r2SCAN predicts that monoclinic Ga$_{2}$Al$_{3}$P$_{5}$ (Cm, no. 8) (+0.75% axial strain in the [100] direction) has a lattice constant a of 12.91 Å, a lattice constant b of 3.863 Å, a lattice constant c of 9.468 Å, a density of 3.043 g/cm³, a mean distance to the nearest neighbour of 2.367 Å and a shortest distance from Al to its first shell of neighbours of 2.365 Å.
PBEsol predicts that monoclinic CuNiO$_{2}$ (C2/m, no. 12) (magnetic configuration: parallel) has a lattice constant a of 5.279 Å, a lattice constant b of 2.812 Å, a lattice constant c of 5.471 Å, a density of 6.895 g/cm³ and a mean distance to the nearest neighbour of 1.974 Å.
r2SCAN gives trigonal CoPtF$_{6}$ (P$\bar{3}$1c, no. 163) a lattice constant a of 4.885 Å, a lattice constant c of 9.178 Å, a density of 6.444 g/cm³ and a mean distance to the nearest neighbour of 1.964 Å. Experiment gives CoPtF6 (LiSbF6 type, R-3) a density of 6.09 g/cm³ (powder).
r2SCAN gives tetragonal IrAl$_{8}$ (I4/mmm, no. 139) (at 10 gigapascals) a lattice constant a of 8.157 Å, a lattice constant c of 3.832 Å, a density of 5.316 g/cm³, a mean distance to the nearest neighbour of 2.660 Å, a shortest distance from Al to its first shell of neighbours of 2.642 Å and a longest distance from Al to its first shell of neighbours of 2.809 Å.
r2SCAN predicts that tetragonal Nb$_{2}$Co$_{4}$AlGa (P4/mmm, no. 123) (P4/mmm chemical order, 67% hetero-pairs) has a lattice constant a of 4.194 Å, a lattice constant c of 5.985 Å, a density of 8.176 g/cm³ and a mean distance to the nearest neighbour of 2.572 Å.
HSE06+D3 predicts that CFN (I4mm) (at 4 GPa) has a lattice constant a of 3.930 Å, a lattice constant c of 5.137 Å, a density of 1.884 g/cm³, a mean distance to the nearest neighbour of 1.184 Å and a mean distance from the F site to its first shell of neighbours of 1.250 Å.
HSE06 gives triclinic SiO$_{2}$ (P1, no. 1) (+2% axial strain in the [100] direction) a lattice constant a of 5.024 Å, a lattice constant b of 7.064 Å, a lattice constant c of 7.065 Å, a density of 1.919 g/cm³, a mean distance to the nearest neighbour of 1.613 Å and a shortest distance from Si to its first shell of neighbours of 1.600 Å. Experiment gives unstrained SiO2 (α-tridymite, triclinic (pseudo-orthorhombic), P1) a density of 2.281 g/cm³.
r2SCAN gives orthorhombic In$_{3}$Ga$_{3}$PSb$_{5}$ (Pmm2, no. 25) a lattice constant a of 5.553 Å, a lattice constant b of 5.604 Å, a lattice constant c of 9.406 Å, a density of 6.770 g/cm³, a mean distance to the nearest neighbour of 2.858 Å and a shortest distance from Sb to its first shell of neighbours of 2.791 Å.
PBEsol predicts that orthorhombic Fe$_{2}$CoPt$_{2}$Ni$_{3}$ (Pmmm, no. 47) (-0.75% axial strain in the [100] direction) has a lattice constant a of 3.575 Å, a lattice constant b of 3.673 Å, a lattice constant c of 7.253 Å, a density of 12.85 g/cm³, a mean distance to the nearest neighbour of 2.543 Å and a shortest distance from Pt to its first shell of neighbours of 2.544 Å.
r2SCAN predicts that AgInSn (R3m) has a lattice constant a of 3.333 Å, a lattice constant c of 21.77 Å, a density of 8.118 g/cm³ and a mean distance to the nearest neighbour of 2.968 Å.
PBEsol predicts that orthorhombic Mn$_{3}$Co$_{3}$Ni$_{2}$ (Immm, no. 71) (under biaxial strain of +3% in the (100) plane) has a lattice constant a of 2.802 Å, a lattice constant b of 3.984 Å, a lattice constant c of 15.87 Å, a density of 8.606 g/cm³, a mean distance to the nearest neighbour of 2.417 Å and a shortest distance from Mn to its first shell of neighbours of 2.403 Å.
HSE06+D3 predicts that XeF2 (I4/mmm) (-0.75% uniaxial strain along [001]) has a lattice constant a of 4.399 Å, a lattice constant c of 7.097 Å, a density of 4.094 g/cm³, a mean distance to the nearest neighbour of 1.995 Å, a shortest distance from F to its first shell of neighbours of 1.995 Å and a longest distance from F to its first shell of neighbours of 1.995 Å. Experiment gives unstrained XeF2 (body-centered tetragonal, I4/mmm) a = 4.315, c = 6.995 Å. Experiment gives unstrained XeF2 (tetragonal, I4/mmm) a density of 4.32 g/cm³ (calculated from crystal structure).
r2SCAN gives RuCoNi2Si8 (R-3m) (at 6 GPa) a lattice constant a of 3.767 Å, a lattice constant c of 37.66 Å, a density of 5.403 g/cm³, a mean distance to the nearest neighbour of 2.296 Å, a shortest distance from Si to its first shell of neighbours of 2.252 Å and a longest distance from Si to its first shell of neighbours of 2.895 Å.
HSE06+D3 gives triclinic C$_{4}$H$_{5}$BrN$_{2}$O (P$\bar{1}$, no. 2) (under biaxial strain of -2% in the (001) plane) a lattice constant a of 6.015 Å, a lattice constant b of 6.902 Å, a lattice constant c of 7.774 Å, a density of 2.033 g/cm³, a mean distance to the nearest neighbour of 1.224 Å and a shortest distance from C to its first shell of neighbours of 1.087 Å.
r2SCAN+D3(BJ) predicts that monoclinic PtNb$_{2}$S$_{6}$ (C2/m, no. 12) (under biaxial strain of -2.4% in the (001) plane) has a lattice constant a of 11.55 Å, a lattice constant b of 3.193 Å, a lattice constant c of 9.901 Å, a density of 5.743 g/cm³, a mean distance to the nearest neighbour of 2.390 Å and a shortest distance from Nb to its first shell of neighbours of 2.460 Å.
PBEsol gives RuInF6 (R-3m) (remark: not the ground state; doubtful) a lattice constant a of 7.586 Å and a lattice constant c of 7.390 Å.
HSE06+D3 gives CrI2 (Cmc21) a lattice constant a of 3.937 Å, a lattice constant b of 7.674 Å, a lattice constant c of 13.82 Å, a density of 4.863 g/cm³ and a mean distance to the nearest neighbour of 2.747 Å. Experimentally, CrI2 (Cmc21) has a = 3.92, b = 7.572, c = 13.562 Å (orthorhombic layered, single crystal, 300 K, single-crystal X-ray diffraction, on the paper's own axes). Experimentally, CrI2 (phase not stated) has a density of 5.1 g/cm³ (298 K).
r2SCAN predicts that V3Ru2 (P4/mmm) (-1% biaxial strain in the (110) plane) has a lattice constant a of 2.977 Å, a lattice constant c of 14.86 Å, a density of 8.958 g/cm³, a mean distance to the nearest neighbour of 2.540 Å, a shortest distance from V to its first shell of neighbours of 2.522 Å and a longest distance from V to its first shell of neighbours of 3.005 Å.
r2SCAN predicts that monoclinic Ba$_{3}$Sr$_{3}$Ir$_{3}$Al$_{2}$Ga (Cm, no. 8) (+1.6% axial strain in the [010] direction) has a lattice constant a of 7.430 Å, a lattice constant b of 13.19 Å, a lattice constant c of 8.999 Å, a density of 5.391 g/cm³, a mean distance to the nearest neighbour of 2.881 Å and a shortest distance from Al to its first shell of neighbours of 2.484 Å.
rev-vdW-DF2 gives monoclinic TlSeS (P2$_{1}$/c, no. 14) (at 1.5 gigapascals) a lattice constant a of 5.114 Å, a lattice constant b of 8.897 Å, a lattice constant c of 7.046 Å, a density of 6.656 g/cm³, a mean distance to the nearest neighbour of 2.512 Å and a shortest distance from S to its first shell of neighbours of 2.542 Å.
r2SCAN+rVV10 predicts that rhombohedral FeBr$_{3}$ (R$\bar{3}$, no. 148) (at 1 gigapascals) has a lattice constant a of 6.341 Å, a lattice constant c of 17.79 Å, a density of 4.753 g/cm³, a mean distance to the nearest neighbour of 2.524 Å, a shortest distance from Fe to its first shell of neighbours of 2.524 Å and a longest distance from Fe to its first shell of neighbours of 2.528 Å. Experimentally, FeBr3 (hexagonal, R-3) at ambient pressure has a density of 4.5 g/cm³. Experimentally, FeBr3 (α-TiCl3 type, R-3) at ambient pressure has a = 6.42, c = 18.4 Å (X-ray diffraction).
r2SCAN gives CaCu4In (F-43m) (at 2 GPa) a lattice constant a of 7.149 Å, a density of 7.436 g/cm³, a mean distance to the nearest neighbour of 2.663 Å, a shortest distance from In to its first shell of neighbours of 2.962 Å, a longest distance from In to its first shell of neighbours of 3.096 Å and a change in volume of -1.953 %.
rVV10 gives trigonal NbTiMoS$_{6}$ (P3m1, no. 156) a lattice constant a of 3.319 Å, a lattice constant c of 18.18 Å, a density of 4.108 g/cm³ and a mean distance to the nearest neighbour of 2.466 Å.
rev-vdW-DF2 gives trigonal Ca$_{2}$MnI$_{6}$ (P$\bar{3}$1m, no. 162) (at 2 gigapascals) a lattice constant a of 7.322 Å, a lattice constant c of 6.638 Å, a density of 4.831 g/cm³, a mean distance to the nearest neighbour of 2.933 Å, a shortest distance from I to its first shell of neighbours of 2.898 Å and a longest distance from I to its first shell of neighbours of 3.056 Å.
r2SCAN predicts that YReNi4 (F-43m) has a lattice constant a of 6.870 Å, a density of 10.44 g/cm³ and a mean distance to the nearest neighbour of 2.559 Å.
r2SCAN+D3(BJ) predicts that triclinic C$_{3}$H$_{20}$Cl$_{2}$N$_{2}$O$_{5}$Pt (P$\bar{1}$, no. 2) (at 0.5 gigapascals) has a lattice constant a of 6.245 Å, a lattice constant c of 13.01 Å, a density of 2.518 g/cm³, a mean distance to the nearest neighbour of 1.136 Å, a shortest distance from Pt to its first shell of neighbours of 2.001 Å and a longest distance from Pt to its first shell of neighbours of 2.588 Å. Measurements on C3H20Cl2N2O5Pt (P-1) find a = 6.197, b = 8.163, c = 12.978 Å (single crystal, 150 K, single-crystal X-ray diffraction, on the paper's own axes).
PBEsol gives monoclinic CoNi$_{2}$ (C2/m, no. 12) (-3% axial strain in the [010] direction) a lattice constant a of 7.811 Å, a lattice constant b of 3.355 Å, a lattice constant c of 4.950 Å, a density of 9.490 g/cm³, a mean distance to the nearest neighbour of 2.409 Å and a shortest distance from Ni to its first shell of neighbours of 2.407 Å.
r2SCAN predicts that Nb5Si3 (I4/mcm) (-1.2% biaxial strain in the (110) plane) has a lattice constant a of 6.573 Å, a lattice constant c of 11.74 Å, a density of 7.189 g/cm³, a mean distance to the nearest neighbour of 2.551 Å, a shortest distance from Nb to its first shell of neighbours of 2.569 Å and a longest distance from Nb to its first shell of neighbours of 3.227 Å. When unstrained Nb5Si3 (α, tetragonal, I4/mcm) is measured, a = 6.57 Å. When unstrained Nb5Si3 (β, W5Si3 type, I4/mcm) is measured, the density is 7.15 g/cm³.
PBEsol gives tetragonal ErAgTe$_{2}$ (P$\bar{4}$2$_{1}$m, no. 113) (at 2 gigapascals) a lattice constant a of 6.802 Å, a density of 8.199 g/cm³, a mean distance to the nearest neighbour of 2.856 Å, a shortest distance from Ag to its first shell of neighbours of 2.832 Å, a longest distance from Ag to its first shell of neighbours of 2.832 Å and a change in volume of -5.018 %. Experimentally, ErAgTe2 (tetragonal, AgGdTe2 type, P-421m) at ambient pressure has a density of 7.6 g/cm³ (single crystal, X-ray).
r2SCAN predicts that CuAl2-type Mo$_{2}$B (+1% axial strain in the [001] direction) has a lattice constant a of 5.527 Å, a lattice constant c of 4.805 Å, a density of 9.172 g/cm³, a mean distance to the nearest neighbour of 2.378 Å, a shortest distance from B to its first shell of neighbours of 2.378 Å and a longest distance from B to its first shell of neighbours of 2.402 Å. Measurements on unstrained Mo2B (CuAl2 type (C16), I4/mcm) find a = 5.54, c = 4.74 Å. Measurements on unstrained Mo2B (tetragonal, I4/mcm) find a density of 9.26 g/cm³.
r2SCAN gives orthorhombic Cr$_{4}$Fe$_{2}$AlGa (Pmmn, no. 59) (under biaxial strain of -2% in the (010) plane) a lattice constant a of 2.800 Å, a lattice constant b of 3.943 Å, a lattice constant c of 16.02 Å, a density of 7.817 g/cm³, a mean distance to the nearest neighbour of 2.393 Å and a shortest distance from Ga to its first shell of neighbours of 2.418 Å.
PBEsol predicts that trigonal Cd$_{5}$ZnS$_{4}$Te$_{2}$ (P3m1, no. 156) has a lattice constant a of 4.212 Å, a lattice constant c of 20.88 Å, a density of 5.231 g/cm³ and a mean distance to the nearest neighbour of 2.542 Å.